DFT results

Calculations on orthorhombic Pd2Ta (Immm) with optB88-vdW yield a volume per atom of 15.9 A^3/atom. In the lab, Pd2Ta (Immm) shows a volume of 15.36 Å³/atom (diffraction).

Calculations on c-boron nitride (external pressure of 8 GPa) with DFT-PBEsol yield a volume per atom of 5.8 A^3/atom. Measurements on BN (F-43m) at ambient pressure find a volume of 5.91 Å³/atom (diffraction).

With DFT-PBEsol, we obtain for α-diplatinum silicide (under biaxial strain of -1.5% in the (001) plane) a ρ0λ within the basal plane of 15.96 10⁻¹⁶ Ω m², a (ρλ)_c of 6.435 10⁻¹⁶ Ω m², a strain energy of 8.299 meV per atom and an average of the two in-plane principal stresses (tension taken as positive) of -5.761 GPa.

Calculations on α-elemental magnesium with PET-OMAD-S (machine-learned potential) (remark: without LO-TO splitting) yield a highest-frequency Γ mode without LO–TO splitting of 250 cm^-1. Measurements on it find a highest zone-centre phonon of 7.23 THz (hcp, 290 K, Γ3+ mode, from force-constant fit to measured phonon data).

Calculations on tetragonal AlN2Sc (P-4m2) (biaxially strained by -2.4% in the (001) plane, cell otherwise fixed) with r2SCAN+rVV10 yield a strain energy of 17.66 meV per atom and an average of the two in-plane principal stresses (tension taken as positive) of -9.890 GPa.

With DFT-PBEsol, we obtain for A15 Nb3Sb (ε_[001] = -3.6%, uniaxial) a volume per atom of 17.6 A^3/atom. Experimentally, unstrained Nb3Sb (Pm-3n) has a volume of 18.24 Å³/atom (diffraction).

Calculations on rocksalt calcium monoselenide (Fm-3m) with DFT-PBEsol yield a directional harmonic mean hole mass ⟨1/mh*⟩⁻¹ of 0.373 mₑ, a polycrystalline shear modulus in the Voigt-Reuss-Hill approximation of 34.70 GPa, an aggregate Young's modulus Y (VRH) of 85.19 GPa, an elastic constant C11 of 118.6 GPa, an elastic constant C12 of 18.85 GPa and an elastic constant C44 of 27.12 GPa.

With DFT-r2SCAN, we obtain for antifluorite K2Se (Fm-3m) a volume per atom of 37.8 A^3/atom. In the lab, it shows a volume of 37.69 Å³/atom (diffraction).

Calculations on tetragonal NiZr2 (I4/mcm) (external pressure of 3 GPa) with PET-OMAD-S (machine-learned potential) yield a volume per atom of 17.2 A^3/atom. When NiZr2 (I4/mcm) at ambient pressure is measured, the volume is 18.32 Å³/atom (diffraction).

With DFT-HSE06, we obtain for orthorhombic titanium(IV) selenide (Pbcn) a calculated direct gap Eg,dir of 0.609 eV. In the lab, TiSe2 (P-3c1) shows a band gap of 0.15 eV (film, 1 layer, 10 K, ARPES).

With DFT (LDA), we obtain for rhombohedral In2PSb (R3m) an electronic density of states near the Fermi level (within about 0.2 eV) of 0.059 states/eV per atom.

Calculations on MgZn2Se3 (I-4m2) with DFT-PBEsol yield a me* of 0.12 mₑ.

Calculations on AlB2-type vanadium diboride with DFT-PBE yield a volume per atom of 7.8 A^3/atom. Experimentally, it has a volume of 7.82 Å³/atom (diffraction).

Calculations on wurtzite indium mononitride (P6_3mc) (external pressure of 15 GPa) with DFT-PBEsol yield a volume per atom of 14.1 A^3/atom. In the lab, InN (P63mc) at ambient pressure shows a volume of 15.39 Å³/atom (diffraction).

Calculations on ruarsite (AsRuS) with DFT-PBEsol yield a K0 of 173 GPa.

Calculations on rocksalt magnesium monoxide (under biaxial strain of -1% in the (111) plane) with PBE+D3(BJ) yield a calculated direct gap Eg,dir of 4.908 eV. Experimentally, unstrained MgO (Fm-3m) has a band gap of 7.8 eV (direct).